{"formula": "orthorhombic CrFe2Si3V2", "sg": "Ibam", "xc": "PBE", "volume [Å³/atom]": 12.1}
{"formula": "ZrO2", "sg": "P42/nmc", "case": "+2% uniaxial strain along [100], other dimensions held", "xc": "PBEsol", "remark": "without LO-TO splitting", "highest zone-center phonon [cm-1]": 630, "expt.": "unstrained ZrO2 (tetragonal, P42/nmc): highest zone-centre phonon = 648 cm⁻¹ (powder, Raman spectroscopy)"}